Computed values

[r²SCAN] half-Heusler PtTiGe (F-43m): cell parameter a = 5.950 Å, ρ = 9.953 g/cm3, average distance from each atom to its closest neighbor = 2.576 Å [experiment: a = 5.935 Å (powder, diffraction)]
[r²SCAN] FrGaS2 (C2/c): cell parameter a = 7.585 Å, b-axis length = 12.60 Å, lattice parameter c = 5.947 Å, ρ = 4.521 g/cm3, average distance from each atom to its closest neighbor = 2.657 Å, lattice parameter β (conventional cell) = 112.7 deg
[HSE06+D3] GaBr2I (P-1), at 8 GPa: cell parameter a = 6.344 Å, b-axis length = 6.268 Å, lattice parameter c = 7.053 Å, ρ = 5.690 g/cm3, average distance from each atom to its closest neighbor = 2.330 Å, d_min(Ga–first shell) = 2.252 Å
[r²SCAN] ordered CaS0.5Se0.5 (P4/mmm), (001) biaxial strain, ε = +0.75%: cell parameter a = 4.152 Å, lattice parameter c = 5.813 Å, ρ = 3.168 g/cm3, average distance from each atom to its closest neighbor = 2.906 Å, d_min(Ca–first shell) = 2.906 Å, distance from Ca to its farthest first-shell neighbor = 2.936 Å
[r²SCAN] AgRb2Br3Cl (Amm2): cell parameter a = 4.437 Å, b-axis length = 10.54 Å, lattice parameter c = 10.98 Å, ρ = 3.584 g/cm3, average distance from each atom to its closest neighbor = 2.777 Å
[HSE06] Au2SrBa4S7O (Cm), (100) biaxial strain, ε = -1.5%: cell parameter a = 12.78 Å, b-axis length = 9.507 Å, lattice parameter c = 7.991 Å, ρ = 5.388 g/cm3, average distance from each atom to its closest neighbor = 2.499 Å, d_min(Ba–first shell) = 2.587 Å
[r2SCAN+D3(BJ)] Pt2Zr2Se7Te (P3m1), +1.5% uniaxial deformation along [1-100]: cell parameter a = 3.829 Å, lattice parameter c = 22.94 Å, ρ = 7.210 g/cm3, average distance from each atom to its closest neighbor = 2.622 Å, d_min(Zr–first shell) = 2.689 Å, distance from Zr to its farthest first-shell neighbor = 2.712 Å
[r²SCAN] barium silver phosphide (Ba2AgP) (R3m): cell parameter a = 4.663 Å, lattice parameter c = 24.51 Å, ρ = 4.462 g/cm3, average distance from each atom to its closest neighbor = 3.278 Å
[r²SCAN] calcium aluminum oxide (CaAl2O4) (P2_1/m): cell parameter a = 5.559 Å, b-axis length = 3.762 Å, lattice parameter c = 7.052 Å, ρ = 3.631 g/cm3, average distance from each atom to its closest neighbor = 1.945 Å, lattice parameter β (conventional cell) = 101.4 deg [experiment: a = 5.556, b = 3.763, c = 7.056 Å (on the paper's own axes); CaAl2O4 (monoclinic, P21/c): density 2.89 g/cm³]
[PBEsol] MgLa3Y2 intermetallic (P4/mmm): cell parameter a = 3.647 Å, lattice parameter c = 14.39 Å, ρ = 5.367 g/cm3, average distance from each atom to its closest neighbor = 3.484 Å
[HSE06] Ca2BiBr (R-3m), -1% uniaxial strain along [0001]: cell parameter a = 4.650 Å, lattice parameter c = 21.31 Å, ρ = 4.607 g/cm3, average distance from each atom to its closest neighbor = 3.171 Å, d_min(Bi–first shell) = 3.120 Å, distance from Bi to its farthest first-shell neighbor = 3.120 Å
[HSE06] In2AlPSb2 (Cm), at 1 GPa: cell parameter a = 14.36 Å, b-axis length = 4.362 Å, lattice parameter c = 6.156 Å, ρ = 5.046 g/cm3, average distance from each atom to its closest neighbor = 2.527 Å, d_min(Sb–first shell) = 2.655 Å
[r²SCAN] β-TeO3, +3% uniaxial deformation along [0001]: cell parameter a = 4.874 Å, lattice parameter c = 13.45 Å, ρ = 6.322 g/cm3, average distance from each atom to its closest neighbor = 1.921 Å, d_min(Te–first shell) = 1.921 Å, distance from Te to its farthest first-shell neighbor = 1.921 Å [experiment: unstrained TeO3 (R-3c): a = 4.9, c = 13.02 Å (powder X-ray diffraction), density 5.08 g/cm³ (288 to 298 K)]
[r²SCAN] RuPt2Al4 intermetallic (R-3m): cell parameter a = 4.213 Å, lattice parameter c = 20.60 Å, ρ = 9.426 g/cm3, average distance from each atom to its closest neighbor = 2.541 Å, d_min(Ru–first shell) = 2.600 Å, distance from Ru to its farthest first-shell neighbor = 2.975 Å
[HSE06+D3] SnHfSSe3 (P3m1), at 2 GPa: cell parameter a = 3.699 Å, lattice parameter c = 11.89 Å, ρ = 6.675 g/cm3, average distance from each atom to its closest neighbor = 2.623 Å, d_min(Sn–first shell) = 2.571 Å, distance from Sn to its farthest first-shell neighbor = 2.658 Å
[r²SCAN] rock-salt ZnO (Fm-3m): cell parameter a = 4.268 Å, ρ = 6.955 g/cm3, average distance from each atom to its closest neighbor = 2.134 Å, average distance between Zn and its 6 nearest neighbours = 2.134 Å [experiment: a = 4.27 Å (rock salt, 298 K, high-pressure phase, extrapolated to zero pressure, high-pressure X-ray diffraction), density 6.91 g/cm³ (rock salt)]
[r²SCAN] AuGaSe2 (P42/m): cell parameter a = 6.203 Å, lattice parameter c = 6.406 Å, ρ = 5.722 g/cm3, average distance from each atom to its closest neighbor = 2.432 Å
[r2SCAN+D3(BJ)] SnHf2S3Se3 (P3m1), (0001) biaxial strain, ε = +3%: cell parameter a = 3.812 Å, lattice parameter c = 17.86 Å, ρ = 5.976 g/cm3, average distance from each atom to its closest neighbor = 2.635 Å, d_min(S–first shell) = 2.569 Å, distance from S to its farthest first-shell neighbor = 2.613 Å
[r²SCAN] Hg4MgSTe4 (Imm2): cell parameter a = 4.551 Å, b-axis length = 4.574 Å, lattice parameter c = 31.52 Å, ρ = 6.929 g/cm3, average distance from each atom to its closest neighbor = 2.741 Å
[r²SCAN] ordered Mg0.5Zn0.5Se (R3m): cell parameter a = 4.101 Å, lattice parameter c = 20.17 Å, ρ = 4.199 g/cm3, average distance from each atom to its closest neighbor = 2.484 Å
[r²SCAN] SnGeSi2O8 (Cmmm): cell parameter a = 6.124 Å, b-axis length = 6.283 Å, lattice parameter c = 5.728 Å, ρ = 5.659 g/cm3, average distance from each atom to its closest neighbor = 1.819 Å
[r²SCAN] PbC2N2S2 (C2/c): cell parameter a = 9.834 Å, b-axis length = 6.572 Å, lattice parameter c = 8.217 Å, ρ = 4.045 g/cm3, average distance from each atom to its closest neighbor = 1.519 Å, lattice parameter β (conventional cell) = 90.57 deg [experiment: a = 9.661, b = 6.544, c = 8.253 Å (X-ray diffraction, on the paper's own axes), density 3.82 g/cm³ (monoclinic)]
[r²SCAN] HfAuIn (F-43m): cell parameter a = 6.422 Å, ρ = 12.29 g/cm3, average distance from each atom to its closest neighbor = 2.781 Å, d_min(Au–first shell) = 2.781 Å, distance from Au to its farthest first-shell neighbor = 2.781 Å
[r²SCAN] Cd3SnSSe3 (R3m), at 1 GPa: cell parameter a = 4.021 Å, lattice parameter c = 39.37 Å, ρ = 6.552 g/cm3, average distance from each atom to its closest neighbor = 2.818 Å, d_min(S–first shell) = 2.755 Å, distance from S to its farthest first-shell neighbor = 2.773 Å
[r²SCAN] Ta2Nb2CN (P3m1), -2% biaxial strain in the (0001) plane: cell parameter a = 3.054 Å, lattice parameter c = 9.947 Å, ρ = 11.86 g/cm3, average distance from each atom to its closest neighbor = 2.167 Å, d_min(Ta–first shell) = 2.153 Å, distance from Ta to its farthest first-shell neighbor = 2.168 Å
[r2SCAN+rVV10] hafnium zirconium titanium telluride (HfZrTiTe6) (P3m1): cell parameter a = 3.918 Å, lattice parameter c = 20.00 Å, ρ = 6.766 g/cm3, average distance from each atom to its closest neighbor = 2.852 Å
[r²SCAN] magnesium zinc oxide (Mg2ZnO3) (P4/nmm): cell parameter a = 2.987 Å, lattice parameter c = 12.69 Å, ρ = 4.754 g/cm3, average distance from each atom to its closest neighbor = 2.097 Å
[PBEsol] Mg2CdZnO4 (R-3m): cell parameter a = 3.072 Å, lattice parameter c = 30.38 Å, ρ = 5.826 g/cm3, average distance from each atom to its closest neighbor = 2.150 Å, d_min(Mg–first shell) = 2.114 Å, distance from Mg to its farthest first-shell neighbor = 2.129 Å
[r²SCAN] D0a Ni3Nb, (010) biaxial strain, ε = -0.8%: cell parameter a = 4.181 Å, b-axis length = 5.098 Å, lattice parameter c = 4.475 Å, ρ = 9.366 g/cm3, average distance from each atom to its closest neighbor = 2.498 Å, d_min(Nb–first shell) = 2.544 Å [experiment: Ni3Nb (Pmmn): a = 4.25, b = 5.11, c = 4.54 Å (diffraction, on the paper's own axes)]
[r²SCAN] lutetium cobalt germanide (LuCo2Ge2) (Fmmm): cell parameter a = 5.482 Å, b-axis length = 5.483 Å, lattice parameter c = 9.995 Å, ρ = 9.687 g/cm3, average distance from each atom to its closest neighbor = 2.444 Å, average distance between Lu and its 16 nearest neighbours = 3.089 Å
[r²SCAN] BaCdSn intermetallic (Cmcm): cell parameter a = 4.952 Å, b-axis length = 8.571 Å, lattice parameter c = 9.737 Å, ρ = 5.921 g/cm3, average distance from each atom to its closest neighbor = 3.156 Å, average distance between Cd and its 3 nearest neighbours = 2.858 Å
[HSE06] Ga8P3As4Sb (Pm): cell parameter a = 6.933 Å, b-axis length = 3.999 Å, lattice parameter c = 13.27 Å, ρ = 4.913 g/cm3, average distance from each atom to its closest neighbor = 2.412 Å, lattice parameter β (conventional cell) = 100.0 deg